Within TM, Mg2PtCu [P4/mmm] is found to have a cell volume per atom of 15.1 Å^3/atom.

ordered ScMoSn0.75Ge0.25 [I4mm] was studied in PBEsol, where its formation energy equals -0.35 eV per atom.

TaVPt6 [Cmmm] was studied in vdW-DF, where its calculated E_gap equals 0.00 eV.

Within rSCAN, MgBeGe2P4 [I-4] (-3.6% biaxial strain in the (001) plane) is found to have an E(ε) − E(0) of 22.30 meV atom⁻¹ and an average in-plane stress (tensile positive) of -5.277 GPa.

YScInAl [P4mm] was studied in HSE06, where its frequency of the lowest Γ-point optical mode (negative values denote imaginary frequencies) equals 113.1 cm⁻¹.

SrZn2F6 [P-31m] (+1% uniaxial strain along [1-100]) was studied in r2SCAN, where its unit cell dimension a equals 5.342 angstrom, its c-axis lattice parameter equals 5.194 angstrom, its mass per unit volume equals 4.330 g/cm³, its mean nearest-neighbour distance equals 2.073 angstrom, its minimum first-shell coordination distance d_min of F equals 2.025 angstrom and its maximum first-shell bond length around fluorine equals 2.034 angstrom.

La3In2 [Immm] (-3.6% biaxial strain in the (010) plane, other dimensions held) was studied in HSE06, where its mean density of states in a window of roughly ±0.2 eV centred on E_F equals 0.577 states/eV per atom, its E(ε) − E(0) equals 27.07 meV atom⁻¹ and its average in-plane stress (tensile positive) equals -4.045 GPa.

AlGa2P2Sb [Cm] (+2% biaxial strain in the (100) plane) was studied in r2SCAN, where its maximum first-shell bond length around antimony equals 2.667 angstrom.

SrAl2O4 [P6_322] was studied in HSE06, where its calculated lowest direct band-gap energy E_dir equals 5.360 eV. When SrAl2O4 (P21) is measured, the optical gap is 6.5 eV (onset of fundamental absorption in VUV spectra).

Cu3Au-type TiPt3 (at 4 GPa) was studied in PBEsol+DMFT, where its largest persistent d-electron local moment in the paramagnet equals 0.109 Bohr magnetons, its max. instantaneous d moment equals 1.554 Bohr magnetons and its mass enhancement factor equals 1.077.

Within PBEsol, Y3Sc2In2N7 [R-3m] is found to have a conduction-band effective mass of 0.40 m0.

TiFeCoSi [F-43m] (+1.5% biaxial strain in the (001) plane) was studied in PBEsol, where its magnetization M equals 0.25 μB per atom. Experimentally, unstrained TiFeCoSi (F-43m) has a saturation moment per atom of 0.3108 μB (magnetometry).